DFT results

WSSe, sheet, -1.2% biaxial strain in its plane; DFT-PBE; calculated lowest direct bandgap 1.899 eV
CuAgBr2 (R3m), -1% uniaxial strain along [0001]; DFT-PBEsol; lattice parameter along the a axis 4.086 angstrom; unit cell dimension c 20.84 angstrom; crystallographic density Dx 5.476 g/cm³; ⟨dNN⟩ 2.478 angstrom; min. Cu–1NN distance 2.422 angstrom; longest Cu bond length in the first coordination shell 2.459 angstrom
AgAl₂Cu (R3m); PET-OMat-S (machine-learned potential) (remark: without LO-TO splitting); maximum zone-center phonon frequency (no LO-TO splitting) 324 cm-1
InO₉P₃ (Cc), -1% biaxial strain in the (001) plane; PET-OMAD-S+D3(BJ) (machine-learned potential); atomic volume 13 Å^3/atom; vs observed: unstrained InO9P3 (Cc): volume = 13.12 Å³/atom (diffraction)
CoNi₂RuSi₈ (P2/m); DFT (LDA); min. Si–1NN distance 2.262 angstrom; longest Si bond length in the first coordination shell 2.898 angstrom
Co₇Ge₆Sc₄ (Im3̄m), +1.6% uniaxial strain along [111], other dimensions held; PET-OMAD-S (machine-learned potential); strain energy 2.952 meV atom⁻¹; uniaxial normal stress (compression negative) 4.276 GPa
MgO₂Zn (P3m1); DFT-PBEsol; crystallographic density Dx 4.269 g/cm³; ⟨dNN⟩ 1.972 angstrom; lattice parameter along the a axis 3.266 angstrom; unit cell dimension c 5.125 angstrom; minimum nearest-neighbour distance for Zn 1.979 angstrom
monoclinic HfO₂ (P2₁/c), at 6 GPa; DFT-PBE; atomic volume 11 Å^3/atom; vs observed: HfO2 (P21/c) at ambient pressure: volume = 11.53 Å³/atom (diffraction)
BaCaCl₂F₂ (R3m); PBE+D3; bulk modulus B0 46 GPa
AlN₅Sc₄ (R3̄m), +2% biaxial strain in the (0001) plane; DFT-PBE; strain energy 12.85 meV atom⁻¹; average in-plane normal stress (+ tensile, − compressive) 9.150 GPa
MoN₃Ti₂ (I4/mmm); DFT-PBEsol; ΔEf -1.4 eV atom⁻¹
I₂KTl (P4/mmm); DFT-PBE; average high-frequency dielectric constant 4.555; polarization-averaged long-wavelength refractive index 2.134; min. optical phonon freq. at Γ (imag. as negative) 16.43 cm-1
LiNaS₆Ta₂ (R32), at 5 GPa; DFT-PBEsol; atomic volume 19 Å^3/atom
YScAlN3 (P3m1); PET-OMAD-S (machine-learned potential); atomic volume 11 Å^3/atom
SnGeSeTe (R3m); DFT (LDA); bulk modulus B0 46 GPa
NiZnSb (F-43m); DFT (LDA); average DOS within approximately ±0.2 eV of the Fermi level 0.372 states/eV per atom; mean Fermi speed 8.534 10⁵ m/s
BaCaZr2O6 (P4/mmm); LAK; calculated lowest direct bandgap 4.254 eV
HfSe₂Te₂Ti (P3m1), -0.5% biaxial strain in the (0001) plane; r2SCAN+D3(BJ); calculated electronic band gap 0.0 eV
RuVO4 (Cmmm), +3% biaxial strain in the (001) plane; PET-OMAD-S (machine-learned potential); strain energy 24.78 meV atom⁻¹; average in-plane normal stress (+ tensile, − compressive) 12.91 GPa
cubic Na₃SbSe₄ (I4̄3m); HSE03; calculated lowest direct bandgap 1.627 eV
Bi₂LiNbO₆ (Pm), +3% biaxial strain in the (010) plane; DFT-PBEsol; longest Li bond length in the first coordination shell 2.159 angstrom; (010) out-of-plane strain -2.286 %
Hf₂S₃Se₃Ti, freestanding sheet; DFT (LDA) (remark: doubtful: the gap is so narrow that the bands may be crossed or inverted); calculated lowest direct bandgap 0.108 eV
LaNaO₆Zr₂ (Imm2); DFT-PBEsol; longest Zr bond length in the first coordination shell 2.127 angstrom
HfN₃Zr₂ (P3̄m1); DFT (LDA); average DOS within approximately ±0.2 eV of the Fermi level 0.315 states/eV per atom